HSE06 hybrid DFT predicts that Ni5 Rh1 Ta1 W1 (Amm2, orthorhombic) has a theoretical band gap of 0.00 eV.

HSE03 gives C6 N4 (P21/c, monoclinic) (at 6 GPa) a theoretical band gap of 2.39 eV.

B3LYP predicts that La1 Li1 Ni1 Si1 (F-43m, cubic) (remark: without LO-TO splitting) has a top optical phonon of 304 cm-1.

r2SCAN meta-GGA gives As3 Ga4 In1 P2 (Imm2, orthorhombic) (-4.5% (001) biaxial strain, out-of-plane dimension fixed) a mean electron mass of 0.33 m_e.

r2SCAN meta-GGA gives Cs2AgRhF6 (Fm-3m) (remark: doubtful) a hole mass (harmonic mean over directions) of 6.469 m_e.

HSE06 hybrid DFT predicts that SbIn3S4Te2 (Cm) (-1.6% uniaxial strain along [001]) has a volume of 32.9 Å³/atom.

Experimentally, Cl6 O1 S1 Ti1 (P-1) has a = 6.179, b = 7.675, c = 10.714 Å (140 K, X-ray diffraction, on the paper's own axes). r2SCAN+D3(BJ) predicts that Cl6 O1 S1 Ti1 (P-1, triclinic) (at 3 GPa) has a lattice constant a of 5.752 Å, a lattice constant b of 7.127 Å, a lattice constant c of 10.41 Å, a density of 2.718 g/cm³, a mean distance to the nearest neighbour of 2.024 Å and a shortest distance from Ti to its first shell of neighbours of 2.172 Å.

PBEsol+DMFT gives BaRu2Ge2 (Fddd) (+3% biaxial strain in the (010) plane) a largest lasting moment of a d shell in the paramagnet of 0.077 μB, a largest instantaneous moment of a d shell of 1.438 μB and a mass enhancement of the quasiparticles of 1.140.